formula, space group, system, measured, theory, result
RhAsSe, P213, -, -, DFT (LDA), computed smallest direct gap 1.273 eV
Pb5Se4Te, "C2/m, monoclinic", "+1.5% uniaxial strain along [001], other dimensions held", -, HISS, "computed smallest direct gap 1.017 eV; energy relative to the unstrained cell 1.570 meV/atom; uniaxial stress, positive in tension 1.111 GPa"
TiAuAl, "F-43m, cubic", -, -, mTASK, computed smallest direct gap 1.336 eV
PbBiF5, C2/c, -, -, LC-ωPBE, computed smallest direct gap 9.614 eV
Rb2TiF6, "Fm-3m, cubic", on the lattice of Cs2TiF6, -, B3PW91, computed smallest direct gap 7.484 eV; median energy of the optical transitions 15.15 eV
Sc2S3, "R-3, rhombohedral", at 0.5 GPa, Sc2S3 (Fddd) at ambient pressure: band gap 2.78 eV, DD-RSH-CAM, computed smallest direct gap 3.253 eV
BaCaAg2Te2F2, "P4mm, tetragonal", -, -, GLLB-SC, computed smallest direct gap 2.640 eV
Sc3AlN4, "Pm-3m, cubic", -0.75% uniaxial strain along [001], -, WC, computed smallest direct gap 0.293 eV
ZnGa4P4S, "R3m, rhombohedral", -, -, r2SCAN+D3(BJ)-ATM, computed smallest direct gap 1.910 eV
InBN2, "P-4m2, tetragonal", -1.5% uniaxial strain along [001], -, mBEEF, computed smallest direct gap 1.252 eV
Zn2SSe, P3m1, +2.25% uniaxial strain along [0001], -, GLLB-SC, computed smallest direct gap 2.480 eV
InGaN2, P3m1, at 3 GPa, "In0.5Ga0.5N (alloy, wurtzite, P63mc): band gap 1.75 eV (film, 295 K, optical absorption)", DFT-r2SCAN, computed smallest direct gap 0.726 eV
tetragonal LaNbO4, -, +1.5% uniaxial strain along [001], "LaNbO4 (C2/c): optical gap 4.35 eV (from a fit that allows for excitons, at an unstated temperature, by diffuse reflectance, on a powder)", HISS+SOC, computed smallest direct gap 6.685 eV
AgAlSiTe4, "I-4, tetragonal", -, -, PBEsol+D3(BJ), computed smallest direct gap 1.530 eV
antiperovskite Mg3NAs, Pm-3m, -, -, WC, computed smallest direct gap 1.492 eV
Pb3Zn2Se5, R3m, +1% biaxial strain in the (0001) plane, -, DD-RSH-CAM, computed smallest direct gap 1.332 eV
YScAl2N4, P2/m, -, -, DFT-r2SCAN, computed smallest direct gap 1.096 eV
monoclinic Cu2SiS3, -, +1.5% biaxial strain in the (001) plane, unstrained Cu2SiS3 (Cc): band gap 2.56 eV (powder), SCAN+rVV10, computed smallest direct gap 1.531 eV
Rb2ZnCl4, "I4/mmm, tetragonal", -, -, DFT-HSE06, computed smallest direct gap 5.057 eV
Be2CdZn2Se5, "R3m, rhombohedral", -, -, optB88-vdW, computed smallest direct gap 1.236 eV
Pb2Zn4S5Se, "R3m, rhombohedral", on the lattice of Hg2Zn4S5Se, -, TASK, computed smallest direct gap 2.034 eV
KRbLaSbSe4, "P2/m, monoclinic", -, -, r2SCAN50, computed smallest direct gap 3.896 eV
Cd6Se5Te, "P3m1, trigonal", -, -, r2SCAN+rVV10, computed smallest direct gap 0.469 eV
TiSiO4, "Pmc21, orthorhombic", -, -, GW (G₀W₀@r2SCAN), computed smallest direct gap 4.968 eV